Simulation summary

With PBEsol, we obtain for V (space group Im-3m) (+1.5% uniaxial strain along [111]) a volume of 13.0 Å³/atom. Experimentally, unstrained V (Im-3m) has a volume of 13.73 Å³/atom (diffraction).